Simulation summary

Formula  Space group  Theory  Remark  Result  experimental value
CaNiCr2O6  C2/c  GGA-PBE  -  maximum local moment m_max 1.36 Bohr magnetons; saturation magnetisation μ_0M_s 0.19 T; energy of the lowest non-ferromagnetic order relative to the ferromagnetic state -143 meV per magnetic atom  -
Sr₂CuF₆  Cmce  r2SCAN+rVV10  the magnetic order is undecided  maximum local moment m_max 0.76 Bohr magnetons; saturation magnetisation μ_0M_s 0.09 T; energy of the lowest non-ferromagnetic order relative to the ferromagnetic state 0.0 meV per magnetic atom  -
Cs₂PbCuCl₆  Fm3̄m  r2SCAN+rVV10  -  maximum local moment m_max 0.36 Bohr magnetons; saturation magnetisation μ_0M_s 0.00 T; abs(P(E_F)) 0.0 %; energy of the lowest non-ferromagnetic order relative to the ferromagnetic state -16 meV per magnetic atom  -
K₂MnVO₅  Ima2  r2SCAN+U  -  maximum local moment m_max 3.21 Bohr magnetons; saturation magnetisation μ_0M_s 0.00 T; energy of the lowest non-ferromagnetic order relative to the ferromagnetic state -89 meV per magnetic atom  -
MgFeGe  P4/nmm  r2SCAN+rVV10  -  maximum local moment m_max 2.68 Bohr magnetons; saturation magnetisation μ_0M_s 0.61 T; abs(P(E_F)) 8 %; energy of the lowest non-ferromagnetic order relative to the ferromagnetic state 7 meV per magnetic atom  -
Ni(CN)Cl  Cmce  r²SCAN  -  maximum local moment m_max 1.49 Bohr magnetons; saturation magnetisation μ_0M_s 0.00 T; energy of the lowest non-ferromagnetic order relative to the ferromagnetic state -133 meV per magnetic atom  -
FeRhAs  Pnma  r²SCAN  -  maximum local moment m_max 2.47 Bohr magnetons; saturation magnetisation μ_0M_s 0.00 T; abs(P(E_F)) 0.0 %; energy of the lowest non-ferromagnetic order relative to the ferromagnetic state -20.1 meV per magnetic atom  -
CaEu₂(BO₃)₂  R3̄m  r²SCAN  -  maximum local moment m_max 6.81 Bohr magnetons; saturation magnetisation μ_0M_s 1.16 T; energy of the lowest non-ferromagnetic order relative to the ferromagnetic state 1 meV per magnetic atom  -
VPt3  Pm-3m  GGA-PBE  -  maximum local moment m_max 1.45 Bohr magnetons; saturation magnetisation μ_0M_s 0.25 T; abs(P(E_F)) 75 %; energy of the lowest non-ferromagnetic order relative to the ferromagnetic state 39 meV per magnetic atom  saturation moment per atom = 0.0253 μB (Cu3Au type, atomically ordered); VPt3 (phase not stated): ordered moment = 1 μB (for V, 1.7 K, atomically ordered)
Cu₄O₅  C2/c  r²SCAN  -  maximum local moment m_max 0.51 Bohr magnetons; saturation magnetisation μ_0M_s 0.00 T; energy of the lowest non-ferromagnetic order relative to the ferromagnetic state -45 meV per magnetic atom  -
Sr₂CoPoO₆  P2₁/c  r2SCAN+U  -  maximum local moment m_max 2.56 Bohr magnetons; saturation magnetisation μ_0M_s 0.00 T; energy of the lowest non-ferromagnetic order relative to the ferromagnetic state -25 meV per magnetic atom  -
CaFe₁₁O₁₆  P1  r2SCAN+U  the magnetic order is undecided  maximum local moment m_max 3.98 Bohr magnetons; saturation magnetisation μ_0M_s 0.00 T; energy of the lowest non-ferromagnetic order relative to the ferromagnetic state -121 meV per magnetic atom  -
Mn₄Ni₅As₄  P4̄3m  r²SCAN  -  maximum local moment m_max 3.72 Bohr magnetons; saturation magnetisation μ_0M_s 1.04 T; abs(P(E_F)) 40 %; energy of the lowest non-ferromagnetic order relative to the ferromagnetic state 126 meV per magnetic atom  -
Na₄FeO₄  P1̄  GGA-PBE  -  maximum local moment m_max 2.67 Bohr magnetons; saturation magnetisation μ_0M_s 0.00 T; energy of the lowest non-ferromagnetic order relative to the ferromagnetic state -14 meV per magnetic atom  ordered moment = 3.36 μB (for Fe, 2 K, neutron powder diffraction)
CdRhF₆  R3̄  r²SCAN  the magnetic order is undecided  maximum local moment m_max 0.58 Bohr magnetons; saturation magnetisation μ_0M_s 0.11 T; energy of the lowest non-ferromagnetic order relative to the ferromagnetic state 0.0 meV per magnetic atom  -
CsCo2O6  Fd-3m  r²SCAN  -  maximum local moment m_max 1.04 Bohr magnetons; saturation magnetisation μ_0M_s 0.53 T; abs(P(E_F)) 100 %; energy of the lowest non-ferromagnetic order relative to the ferromagnetic state 50 meV per magnetic atom  -
CoNiSn  P6₃/mmc  r2SCAN+rVV10  -  maximum local moment m_max 1.64 Bohr magnetons; saturation magnetisation μ_0M_s 0.00 T; abs(P(E_F)) 0.0 %; energy of the lowest non-ferromagnetic order relative to the ferromagnetic state -36 meV per magnetic atom  -
GdBiS₃  R3c  r2SCAN+rVV10  the magnetic order is undecided  maximum local moment m_max 6.96 Bohr magnetons; saturation magnetisation μ_0M_s 0.00 T; energy of the lowest non-ferromagnetic order relative to the ferromagnetic state 0.0 meV per magnetic atom  -
NaMn₂AsTe  I4mm  r²SCAN  -  maximum local moment m_max 4.00 Bohr magnetons; saturation magnetisation μ_0M_s 0.00 T; energy of the lowest non-ferromagnetic order relative to the ferromagnetic state -419 meV per magnetic atom  -
Fe₇Pt₂Ga  Cmmm  r²SCAN  -  maximum local moment m_max 3.13 Bohr magnetons; saturation magnetisation μ_0M_s 1.84 T; abs(P(E_F)) 58 %; energy of the lowest non-ferromagnetic order relative to the ferromagnetic state 65 meV per magnetic atom  -
Lu2Co11Zn6  R-3m  r²SCAN  -  maximum local moment m_max 1.91 Bohr magnetons; saturation magnetisation μ_0M_s 0.82 T; abs(P(E_F)) 34 %; energy of the lowest non-ferromagnetic order relative to the ferromagnetic state 74 meV per magnetic atom  -
UNiOs  Imma  r²SCAN  -  maximum local moment m_max 1.52 Bohr magnetons; saturation magnetisation μ_0M_s 0.35 T; abs(P(E_F)) 29 %; energy of the lowest non-ferromagnetic order relative to the ferromagnetic state 22 meV per magnetic atom  -
Rb₂NaYbF₆  Fm3̄m  HSE  -  maximum local moment m_max 0.98 Bohr magnetons; saturation magnetisation μ_0M_s 0.07 T; energy of the lowest non-ferromagnetic order relative to the ferromagnetic state 0.0 meV per magnetic atom  -
Hf₃Fe₂H₈  Cmmm  r²SCAN  -  maximum local moment m_max 1.62 Bohr magnetons; saturation magnetisation μ_0M_s 0.00 T; abs(P(E_F)) 0.0 %; energy of the lowest non-ferromagnetic order relative to the ferromagnetic state -90 meV per magnetic atom  -
MnGaCrO5  Cc  r2SCAN+U  -  maximum local moment m_max 2.50 Bohr magnetons; saturation magnetisation μ_0M_s 0.00 T; energy of the lowest non-ferromagnetic order relative to the ferromagnetic state -5 meV per magnetic atom  -
calcite-type MnCO₃  -  r²SCAN  -  maximum local moment m_max 4.26 Bohr magnetons; saturation magnetisation μ_0M_s 0.00 T; energy of the lowest non-ferromagnetic order relative to the ferromagnetic state -20 meV per magnetic atom  ordered moment = 5 μB (calcite, for Mn)
MnB2O4  C2  r2SCAN+U  -  maximum local moment m_max 4.25 Bohr magnetons; saturation magnetisation μ_0M_s 0.00 T; energy of the lowest non-ferromagnetic order relative to the ferromagnetic state -7.6 meV per magnetic atom  -
LuMn₆Ge₆  P6/mmm  r²SCAN  -  maximum local moment m_max 2.43 Bohr magnetons; saturation magnetisation μ_0M_s 0.00 T; abs(P(E_F)) 0.0 %; energy of the lowest non-ferromagnetic order relative to the ferromagnetic state -21 meV per magnetic atom  ordered moment = 2.12 μB (for Mn, 2 K, neutron powder diffraction)
UBN  Cmcm  GGA-PBE  -  maximum local moment m_max 0.95 Bohr magnetons; saturation magnetisation μ_0M_s 0.00 T; abs(P(E_F)) 0.0 %; energy of the lowest non-ferromagnetic order relative to the ferromagnetic state -9 meV per magnetic atom  -
NiMnO₃  R3c  r2SCAN+U  -  maximum local moment m_max 2.62 Bohr magnetons; saturation magnetisation μ_0M_s 0.25 T; energy of the lowest non-ferromagnetic order relative to the ferromagnetic state -33.3 meV per magnetic atom  NiMnO3 (R-3): ordered moment = 2.2 μB (for Mn, neutron diffraction); NiMnO3 (ilmenite, R-3): saturation magnetisation = 0.126 T (298 K)
MnFeO₃(OH)  C2/m  r2SCAN+rVV10  -  maximum local moment m_max 3.84 Bohr magnetons; saturation magnetisation μ_0M_s 0.40 T; energy of the lowest non-ferromagnetic order relative to the ferromagnetic state -72 meV per magnetic atom  -
Cs3CuRhO5  C2/m  GGA-PBEsol  -  maximum local moment m_max 1.15 Bohr magnetons; saturation magnetisation μ_0M_s 0.00 T; energy of the lowest non-ferromagnetic order relative to the ferromagnetic state -4 meV per magnetic atom  -